| Compound | Symmetry | Case | Theory | Remark | Highest Γ-point phonon frequency [cm-1] | measured |
|---|---|---|---|---|---|---|
| zinc-blende AlP | F-43m | at 0.5 GPa | PBEsol | without LO-TO splitting | 438 | AlP (F-43m) at ambient pressure: zone-centre TO phonon = 54.6 meV, or 440 cm⁻¹ (300 K) |
| Au1 Cu1 Pd2 Sn2 | P-3m1, No. 164 | - | PBEsol | without LO-TO splitting | 177 | - |
| Ag1 Mo3 | Pm-3n, No. 223 | - | r²SCAN | without LO-TO splitting | 229 | - |
| hcp Mg | - | - | PET-OMAD-S (machine-learned potential) | without LO-TO splitting | 251 | highest zone-centre phonon = 7.23 THz (hcp, 290 K, Γ3+ mode, from force-constant fit to measured phonon data) |
| half-Heusler TiNiGe | F-43m | - | PBEsol | without LO-TO splitting | 289 | - |
| alpha-Ta₂C | P-3m1, No. 164 | biaxially strained by -2.4% in the (0001) plane | r²SCAN | without LO-TO splitting | 688 | - |
| LaMgBN | P4/nmm | - | r²SCAN | without LO-TO splitting | 1064 | - |
| AlB2-type ScB₂ | - | biaxially strained by -1.6% in the (10-10) plane | CHGNet 0.3.0 (machine-learned potential) | without LO-TO splitting | 603 | - |
| B2 Ga1 P3 | P3m1, No. 156 | - | PBE | without LO-TO splitting | 741 | - |
| nitratine (NaNO3) | R-3c | - | PBEsol | without LO-TO splitting | 1412 | NaNO3 (R-3c): highest zone-centre phonon = 1384 cm⁻¹ (powder, film, micro-Raman) |
| Pt2 Si1 | I4/mmm, No. 139 | - | SevenNet-l3i5 (machine-learned potential) | doubtful: this method may have relaxed the cell to another structure than the given one; without LO-TO splitting | 280 | - |
| L12 NbIr₃ | - | - | PET-MAD-S 1.6 (machine-learned potential) | without LO-TO splitting | 175 | - |